We ran r2SCAN on antimony on the cadmium site (site 3 of 4) in Cd₇ZnO₈ (P4/mmm) (1 in 14) and found that its lattice constant a is 4.714 Å, its lattice constant c is 9.412 Å, its mean distance from the doped site to its 6 nearest neighbours is 2.304 Å and its change in volume per atom is 1.987 %. We ran r2SCAN on In₂GaAlAs₄ (Amm2) and found that its lattice constant a is 4.156 Å, its lattice constant b is 8.310 Å, its lattice constant c is 11.82 Å, its density is 5.095 g/cm³, its mean distance to the nearest neighbour is 2.515 Å and its mean distance from In to its 4 nearest neighbours is 2.622 Å. When Na2Ba2UO2S4 (P-1) is calculated with r2SCAN, the lattice constant a is 6.395 Å, the lattice constant b is 6.743 Å and the lattice constant c is 6.793 Å. When TiWB₂ (Pmc2₁) is calculated with r2SCAN, the lattice constant a is 3.079 Å, the lattice constant b is 4.504 Å, the lattice constant c is 5.915 Å, the density is 10.26 g/cm³, the mean distance to the nearest neighbour is 2.081 Å and the shortest distance between two atoms is 1.846 Å. We ran r²SCAN+D3(BJ) on 2H-NbTe₂ and found that its lattice constant a is 3.692 Å and its lattice constant c is 13.49 Å. When indium on the germanium site in GeTe₂ (I4̄2d) (10% In) is calculated with PBEsol, the lattice constant a is 5.765 Å, the lattice constant c is 11.35 Å, the mean distance from the doped site to its 4 nearest neighbours is 2.812 Å and the change in volume per atom is -1.272 %. We ran r2SCAN on BaZn₂Bi₂ (I4/mmm) and found that its lattice constant a is 5.079 Å, its lattice constant c is 11.01 Å, its density is 8.025 g/cm³, its mean distance to the nearest neighbour is 2.910 Å and its shortest distance between two atoms is 2.438 Å. When manganese on the copper site in AuCu₃ (P6₃/mmc) (1 in 18) is calculated with r2SCAN, the lattice constant a is 5.303 Å, the lattice constant c is 4.334 Å, the mean distance from the doped site to its 12 nearest neighbours is 2.667 Å and the change in volume per atom is 1.106 %. We ran r2SCAN on bismuth on the zirconium site in ZrGeO₄ (I4₁/a) (1 in 8) and found that its lattice constant a is 4.888 Å, its lattice constant c is 10.69 Å, its mean distance from the doped site to its 8 nearest neighbours is 2.314 Å and its change in volume per atom is 1.537 %. We ran PBEsol on Nb₂Co₇ (C2/m) and found that its lattice constant a is 4.514 Å, its lattice constant b is 7.970 Å, its lattice constant c is 6.083 Å, its density is 9.466 g/cm³, its mean distance to the nearest neighbour is 2.370 Å and its β of the conventional cell is 106.5 °. In experiments on it, a = 4.587, b = 8.151, c = 6.222 Å (synchrotron powder X-ray diffraction, on the paper's own axes). When Mg3Cd2HgTe6 (Cm) is calculated with HSE06, the lattice constant a is 17.04 Å, the lattice constant b is 4.612 Å and the lattice constant c is 10.96 Å. When chromium on the platinum site (next to 6 Te) in VPt₃Se₆Te₂ (P3̄m1) (1 in 9) is calculated with r²SCAN+rVV10, the lattice constant a is 3.709 Å, the lattice constant c is 22.81 Å, the mean distance from the doped site to its 6 nearest neighbours is 2.681 Å and the change in volume per atom is 3.269 %. When germanium on the bismuth site in SrZnBiF (P4/nmm) (1 in 8) is calculated with r2SCAN, the lattice constant a is 4.315 Å, the lattice constant c is 9.613 Å, the mean distance from the doped site to its 4 nearest neighbours is 2.543 Å and the change in volume per atom is -1.740 %. We ran r2SCAN on As substituting for Cr in C15 NbCr2 (Fd-3m) (1 in 16) and found that its lattice constant a is 6.907 Å, its mean distance from the doped site to its 6 nearest neighbours is 2.514 Å and its change in volume per atom is 0.395 %. When cobalt on the magnesium site in B1 MgO (1 in 27) is calculated with r2SCAN, the lattice constant a is 4.205 Å, the mean distance from the doped site to its 6 nearest neighbours is 2.124 Å and the change in volume per atom is 0.049 %. We ran r2SCAN on hafnium on the strontium site in SrSnO₃ (Imma) (1 in 8) and found that its lattice constant a is 5.789 Å, its lattice constant b is 8.128 Å, its lattice constant c is 5.760 Å, its mean distance from the doped site to its 5 nearest neighbours is 2.110 Å and its change in volume per atom is 2.167 %. We ran PBEsol on a slab cut parallel to the (112̄0) plane of KTl (about 11 Å thick) and found that its lattice constant a is 9.237 Å, its lattice constant b is 12.39 Å, its mean distance to the nearest neighbour is 3.340 Å and its height between the outermost atoms is 9.179 Å. We ran r2SCAN on TaNbMo₂ (P4/mmm) and found that its lattice constant a is 3.216 Å and its lattice constant c is 6.439 Å. When Ga₅P₃As₂ (C2) is calculated with r2SCAN, the lattice constant a is 12.37 Å, the lattice constant b is 5.534 Å, the lattice constant c is 8.746 Å, the density is 4.637 g/cm³, the mean distance to the nearest neighbour is 2.379 Å and the β of the conventional cell is 135.0 °. We ran PBEsol on Ba2Au5As3 (C222) and found that its lattice constant a is 6.944 Å, its lattice constant b is 6.961 Å and its lattice constant c is 9.620 Å. We ran r2SCAN on iron on the nickel site in cubic RbNiF₃ (1 in 6) and found that its lattice constant a is 4.075 Å and its change in volume per atom is 1.079 %. When gallium on the silicon site (next to 3 C and 1 Si) in Ge₂SiC (R3m) (12.5% Ga) is calculated with r2SCAN, the lattice constant a is 3.557 Å, the lattice constant c is 36.58 Å, the mean distance from the doped site to its 4 nearest neighbours is 2.275 Å and the change in volume per atom is 0.107 %. We ran r2SCAN on platinum on the iridium site in Zr₂V₃Ir (R3̄m) (12.5% Pt) and found that its lattice constant a is 5.177 Å, its lattice constant c is 12.81 Å, its mean distance from the doped site to its 6 nearest neighbours is 2.632 Å and its change in volume per atom is 0.108 %. We ran rVV10 on As₂Te₃ (P1̄) and found that its lattice constant a is 4.162 Å, its lattice constant b is 4.163 Å and its lattice constant c is 10.13 Å. When thallium on the indium site in NbIn (I4/mmm) (1 in 12) is calculated with r2SCAN, the lattice constant a is 9.987 Å, the lattice constant c is 3.431 Å, the mean distance from the doped site to its 12 nearest neighbours is 3.211 Å and the change in volume per atom is 0.399 %. We ran r2SCAN on Zn substituting for Ni (site 5 of 6) in Ni15Sn4Sb (P4/mmm) (3.33% Zn) and found that its lattice constant a is 3.694 Å, its lattice constant c is 18.54 Å, its mean distance from the doped site to its 12 nearest neighbours is 2.639 Å and its change in volume per atom is 0.857 %. We ran r2SCAN on arsenic on the germanium site in Y₈CGe₃Te₄ (R3̄m) (1 in 6) and found that its lattice constant a is 8.309 Å, its lattice constant c is 21.15 Å, its mean distance from the doped site to its 6 nearest neighbours is 2.887 Å and its change in volume per atom is -0.457 %. We ran r2SCAN on selenium on the arsenic site (next to 3 Al and 1 In) in InAl₂As₃ (Cmc2₁) (5.56% Se) and found that its lattice constant a is 12.37 Å, its lattice constant b is 7.125 Å, its lattice constant c is 6.727 Å, its mean distance from the doped site to its 4 nearest neighbours is 2.601 Å and its change in volume per atom is 0.661 %. We ran r2SCAN on Sr3Ga2GeSi (C2) and found that its lattice constant a is 6.362 Å, its lattice constant b is 18.98 Å and its lattice constant c is 4.186 Å. We ran r²SCAN+D3(BJ) on bismuth on the selenium site (site 3 of 4) in TaSe₂ (P6̄m2) (1 in 24) and found that its lattice constant a is 3.440 Å, its lattice constant c is 25.94 Å, its mean distance from the doped site to its 3 nearest neighbours is 3.018 Å and its change in volume per atom is 0.750 %. We ran r2SCAN on TaSi₂ (P3₁12) and found that its lattice constant a is 4.778 Å and its lattice constant c is 6.559 Å. When Au₃Sn₂ (Fdd2) is calculated with r2SCAN, the lattice constant a is 8.680 Å, the lattice constant b is 14.05 Å, the lattice constant c is 6.940 Å, the density is 13.00 g/cm³, the mean distance to the nearest neighbour is 2.826 Å and the shortest distance between two atoms is 2.824 Å.